Within HSE, a Cu(i)[0] center in Cu2Mg2Ca [I4/mmm] (25-atom cell) is found to have a DOS near EF (about ±0.4 eV) of 0.383 states/eV per atom.

SnZnRhIr (110) [F-43m] (11.0 Å film) was studied in HSE, where its WF equals 4.89 eV.

Within GGA-PBEsol, NiFeCaSi2 [I-4m2] is found to have a K0 of 122 GPa.

A Cu(Ni)[0] center in Al3CuNi [P3m1] (30-atom cell) was studied in r²SCAN, where its average outward displacement of the defect's nearest neighbors equals 0.026 angstrom and its maximum host-atom displacement Δr_max equals 0.068 angstrom.

Within HSE06+D3, H2HgNCl [Pmma] is found to have a volume of 15.1 Å3/atom.

orthorhombic MnCu2GeS4 was studied in HSE, where its computed largest energy gap near the Fermi level equals 1.796 eV, its computed energy of the lowest unoccupied state relative to the highest occupied state equals 1.796 eV and its maximum spin magnetic moment on a single atom equals 4.425 μ_B. In the lab, it shows a band gap of 1.9 eV and an ordered moment of 4.3 μB (for Mn, neutron diffraction).

NbPd5Al [P4/mmm] was studied in SG4, where its DOS near EF (about ±0.4 eV) equals 0.503 states/eV per atom.

Within r²SCAN, Cr2Ti2C3N (11-20) [R-3m] (4.4 Å film) is found to have a surface formation energy of 3.02 J m⁻².

An Ag(Au) center in Cu2Au [P63/mmc] (8.33% Ag) was studied in r²SCAN, where its DOS near EF (about ±0.4 eV) equals 0.302 states/eV per atom.

Cu2SiSSe2 (100) [Cmc21] (5.7 Å film) was studied in GW (G0W0@r2SCAN), where its computed direct band gap equals 3.117 eV.

A S(Se) center in CdSe [Fm-3m] (1 in 27) was studied in LDA, where its computed energy of the lowest unoccupied state relative to the highest occupied state equals 0.000 eV.

Within MACE-MPA-0 (machine-learned potential), a Pb(Ag) center in Tl2AgAsSe4 [P1] (1 in 4) is found to have a ΔE_sub of -0.60 eV.

An O(i)[0] center in In2Zn [Fm-3m] (24-atom cell, Zn-rich) was studied in LDA (remark: doubtful: it includes the strain energy of another functional's geometry), where its E_form equals -2.04 eV.

Within GGA-PBEsol, AlCo2Ti2 (100) [P4/mbm] (6.8 Å film) is found to have a WF of 3.94 eV.

Within MACE-MPA-0 (machine-learned potential), a Re(Mn) center in AlMn4W [F-43m] (1 in 16) is found to have a ΔE_sub of 0.62 eV.

TiFe2Zn20 [Fd-3m] was studied in r²SCAN, where its DOS near EF (about ±0.4 eV) equals 0.312 states/eV per atom, its G_Hill equals 64.83 GPa, its Young's modulus E in the Hill approximation equals 163.6 GPa, its elastic constant C11 equals 192.9 GPa, its elastic constant C12 equals 75.10 GPa and its elastic constant C44 equals 69.09 GPa.

Within GGA-PBEsol, In substituting for Al in CoAgAl2 [P-3m1] (1 in 18) is found to have a DOS near EF (about ±0.4 eV) of 0.509 states/eV per atom, a spin polarisation of the electronic states near the Fermi level of -14.37 %, a total magnetic moment per cell of 5.641 μ_B and a maximum spin magnetic moment on a single atom of 0.710 μ_B.

A Zr(Ti) center (next to 5 C and 1 N) in HfTiCN [P4mm] (1 in 12) was studied in HSE, where its DOS near EF (about ±0.4 eV) equals 0.221 states/eV per atom.

Na2KH3Cl6 [C2/m] was studied in HSE, where its average distance d_avg from K to the 6 nearest atoms equals 3.157 angstrom and its average distance d_avg from Na to the 6 nearest atoms equals 2.869 angstrom.

A Va(V)[0] center (site 4 of 7) in WV15 [Cmmm] (32-atom cell, W-rich) was studied in r2SCAN+SOC, where its E_form equals 2.89 eV.

Within GGA-PBEsol, CaF2-type CoSi2 is found to have a Poisson's ratio (Voigt–Reuss–Hill average) of 0.317, a longitudinal sound velocity vl (polycrystalline) of 7.730 km/s, a S-wave velocity of the polycrystalline material of 4.004 km/s and a Debye temperature from elastic constants of 575.1 K. In experiments on it, the Debye temperature is 510 K.

A H(i)[0] center in CaLiN [P42/mmc] (24-atom cell, from the pure elements) was studied in GGA-PBEsol, where its E_form equals 0.39 eV.

Within r2SCAN+SOC, Sn substituting for Ga in Sr2RuGa6 [P-3] (1 in 18) is found to have a DOS near EF (about ±0.4 eV) of 0.398 states/eV per atom.

Within r²SCAN, Sn2BaO3 [C2/c] (remark: doubtful) is found to have a me* of 0.59 m₀.

Within PET-MAD-S 1.6 (machine-learned potential), an Y(Zr) center (site 3 of 3) in RuZr5 [P4/mmm] (1 in 20) is found to have a ΔE_sub of 0.33 eV.

Within GGA-PBEsol, a neutral Ge vacancy (10-fold site) in LaGe5 [Immm] (24-atom cell) is found to have a DOS near EF (about ±0.4 eV) of 0.397 states/eV per atom.

A Sb(Cd) center in Zn2SnCdTe4 [I-4] (1 in 4) was studied in r²SCAN (remark: doubtful), where its ΔE_sub equals 2.27 eV.

Within MACE-MPA-0 (machine-learned potential), a Ge(Sb) center in ZnSr2Sb2 [Ibam] (1 in 12) is found to have a ΔE_sub of 1.12 eV.

Within MACE-MPA-0 (machine-learned potential), Pd2Rh7Ni [C2] is found to have a volume of 14.1 Å3/atom.

Within HSE12s, Mo4NbTaP6 [P-6m2] is found to have a DOS near EF (about ±0.4 eV) of 0.368 states/eV per atom.

Within r2SCAN+D3(BJ), a Ca(Sr)[0] center in CuCaSrGe2Si [Fmmm] (24-atom cell, from the pure elements) is found to have an E_form of 0.09 eV.

Within r²SCAN, a Fe(Rh) center in skutterudite RhP3 (1 in 8) is found to have a DOS near EF (about ±0.4 eV) of 0.132 states/eV per atom.